* MgPtZn (space group Cmcm), (041) surface: r2SCAN surface energy 1.17 J/m2
* Ca2Rh3Sb (space group No. 166): r2SCAN bulk modulus 118 GPa
* O6Sn3W (space group No. 15), (001) surface: the study of adsorption in HSE06 (starting from r2SCAN's structures) adsorption energy of OH by HSE06 0.96 eV
* Co2Ge2La (space group No. 139): r2SCAN volume 17.3 Å³/atom
* PPbPd5 (space group No. 123): r2SCAN volume 16.1 Å³/atom
* Bi5O9Sr (space group No. 1), (001) surface: r2SCAN+rVV10 surface energy 0.19 J/m2
* As2Sc5Se (space group No. 62): r2SCAN+rVV10 shear modulus 49 GPa, Young's modulus 125 GPa
* Ag2FeSnSe4 (space group I-4), (100) surface, slab: large: RPBE adsorption energy of H by RPBE -0.345 eV, adsorption energy of CO by RPBE -0.49 eV, adsorption energy of H less that of CO by RPBE 0.14 eV
* MnO28Si8Ti7 (space group No. 1): r2SCAN+U density 3.62 g/cm³, energy above competing phases 8 meV/atom
* Ca2NiO6Te (space group No. 14): r2SCAN+U+rVV10 elongation of the equilibrium shape 1.04, flatness of the equilibrium shape 1.01, share of the equilibrium shape on its main form of face 22 %, mean surface energy of the equilibrium shape 1.58 J/m², formation energy of a 5 nm particle -2.110 eV per atom, sphericity of the equilibrium shape 0.96
* Fe11Os5 (space group No. 123), (110) surface: r2SCAN surface energy 2.79 J/m2
* F5MgSb (space group No. 14): DD-r2SCANH with spin-orbit coupling excess of the least direct gap over the band gap by DD-r2SCANH 0.00 eV
* Ag16Hg8MnSe32Sn7 (space group No. 8): r2SCAN+rVV10 bulk modulus 47 GPa
* Ge3Zr2 (space group No. 69): r2SCAN density 7.12 g/cm³, energy above competing phases 67 meV/atom, cohesive energy 5.26 eV/atom, states at Fermi level 0.20 per eV per atom
* Ga4Hf3Zn4 (space group No. 71), (001) surface: r2SCAN surface energy 1.37 J/m2
* Pb2TeSe (space group R-3m): HSE06 calculated least direct gap 0.94 eV, calculated band gap with spin-orbit coupling 0.20 eV [observed: PbSe0.5Te0.5 (alloy, Fm-3m): band gap = 0.3 eV (300 K, optical gap)]
* ordered Rb0.5Li0.5Cl (space group No. 63): r2SCAN electronic permittivity by r2SCAN 2.38
* Zr3Ge (space group P42/n), (110) surface: the study of adsorption in HSE06+D4 (starting from r2SCAN's structures) adsorption energy of O by HSE06+D4 -2.63 eV
* Y2SbSe (space group R-3m): r2SCAN mean surface energy of the equilibrium shape 0.558 J/m², share of the equilibrium shape on its main form of face 99 %, flatness of the equilibrium shape 1, elongation of the equilibrium shape 1, sphericity of the equilibrium shape 0.81, formation energy of a 5 nm particle -1.571 eV per atom
* SSc2Se2 (space group No. 12): HSE06 calculated least direct gap 2.37 eV
* Bi4Pt2Rh (space group No. 12): r2SCAN magnetic moment 0.00 μB/atom
* tetragonal HfO3Sr (space group No. 140), (110) surface: r2SCAN+rVV10 surface energy 1.48 J/m2
* CsCl-type BiTh: r2SCAN+rVV10 formation energy -0.68 eV/atom
* Bi3ScSe6 (space group No. 11): r2SCAN+rVV10 bulk modulus 40 GPa